First-principles data

KCaBrI2 in P21/m, (010) surface, 4.6 Å film; HSE; VBM depth below vacuum: 7.32 eV
Bi$_5$HfLa$_3$ in P6$_3$/mcm; r²SCAN (remark: doubtful: the k-mesh, or the interpolation on it, may be too coarse); unit-cell edge length a: 9.900 Å; cell parameter along the c axis: 6.519 Å; vs measured: a = 9.751, c = 6.509 Å (293 K, X-ray powder diffraction)
FeLiO$_3$ in R$\bar{3}$, point defect Mn$_{Fe}$, 1 in every 8 substituted; PBEsol+SOC; net magnetic moment of the simulation cell (spin only): 1 μB; largest single-site spin moment (m$_{max}$): 2.116 μB; maximum magnitude of the site-projected orbital moment: 0.077 μB
Cu$_3$Ni (100) in I4/mmm, thickness t = 3.6 Å; GGA-PBEsol; electronic density of states near the Fermi level (within about 0.2 eV): 0.822 states/eV per atom